hexagonal Rb3As: calculated and measured properties

Lattice constant a
- calculated, PBE: 6.174 Å
- measured: 6.05 Å (Na3As type)
- measured: 6.052 Å (Na3As type)
- measured: 6.057 Å (Na3As type)

Lattice constant c
- calculated, PBE: 10.89 Å
- measured: 10.73 Å (powder, X-ray diffraction)